Calculated properties

Pb2Sn3HgSe6 (Cm) (on the lattice of Pb2Sn3HgS6) was studied in DFT-PBEsol, where its calculated bandgap energy equals 0.0 eV.
Within DFT-PBEsol, tetragonal AgZrZn2 (P4/mmm, no. 123) is found to have a lowest zone-center optical phonon frequency (negative if imaginary) of 115.9 cm^-1.
Within SevenNet-l3i5 (machine-learned potential), tetragonal lithium tetrabromozincate (I-4, no. 82) is found to have a volume per atom of 29 Å³/atom. In the lab, Li2ZnBr4 (Pnma) shows a volume of 24.79 Å³/atom (diffraction).
tetragonal Sr3Sc2O5Te (P4/mmm, no. 123) was studied in DFT-PBEsol, where its formation energy from the elements equals -3.0 eV per atom.
Sc5FeSe6 (P-31m) was studied in DFT-HSE06 (remark: not the ground state), where its formation energy from the elements equals -1.6 eV per atom.
YScCuAg (F-43m) (on the lattice of YScAuAg) was studied in optB88-vdW, where its density of states within about 0.2 eV of the Fermi energy equals 0.711 states/eV per atom and its average electron speed at the Fermi level equals 4.336 10⁵ m/s.
Within MS-PBEl, AgScSe2 (I-42d) is found to have a hole effective mass (harmonic mean over directions) of 1.391 mₑ.
tetragonal MnSnAl (P42/mmc, no. 131) (fixed MnGaAl cell) was studied in DFT-PBEsol, where its net magnetic moment μ equals 0.4 μB/atom.
monoclinic ordered HfZrGe0.5Si0.5 (C2, no. 5) was studied in PET-MAD-S 1.6 (machine-learned potential), where its shear modulus (VRH average) equals 77.84 GPa, its Young's modulus (Voigt–Reuss–Hill average) equals 190.4 GPa, its frequency of the highest optical mode at Γ in the computed cell equals 309.1 cm^-1, its ΔH_mix relative to Hf4GeSi (I422) and Zr4GeSi (I422) equals 4.298 meV atom⁻¹, its isotropic Poisson ratio (VRH) equals 0.223 and its polycrystalline P-wave velocity equals 4.883 km/s.
tetragonal LaBi2O4Br (P4/mmm, no. 123) was studied in r²SCAN+D3(BJ)-ATM, where its calculated bandgap energy equals 1.6 eV.
Within DFT (LDA), tetragonal Pt3Si (I4/mcm, no. 140) is found to have a formation energy from the elements of -0.5 eV per atom. Experimentally, Pt3Si (phase not stated) has a formation enthalpy of -210.9 kJ/mol.
Within vdW-DF-C09, tetragonal AuAgSn (P4/nmm, no. 129) is found to have a formation energy from the elements of -0.1 eV per atom.
monoclinic ordered Zr0.5Ti0.5S3 (Pm, no. 6) was studied in HSE06+D3(BJ), where its calculated minimum direct band gap equals 1.475 eV.
tetragonal Rb2AsOF5 (I4mm, no. 107) ((110)-plane biaxial strain: +1%, cell clamped out of plane) was studied in SevenNet-l3i5 (machine-learned potential), where its E(ε) − E(0) equals 0.368 meV atom⁻¹ and its mean biaxial stress (tension positive) equals 0.303 GPa.
IrN2 (P21/c) (-1.5% uniaxial strain along [100]) was studied in PET-OMat-S (machine-learned potential), where its volume per atom equals 9 Å³/atom.
monoclinic magnesium metavanadate (C2/m, no. 12) was studied in AM05, where its formation energy from the elements equals -2.6 eV per atom. In the lab, MgV2O6 (C2/m) shows a formation enthalpy of -526.19 kcal/mol (298 K).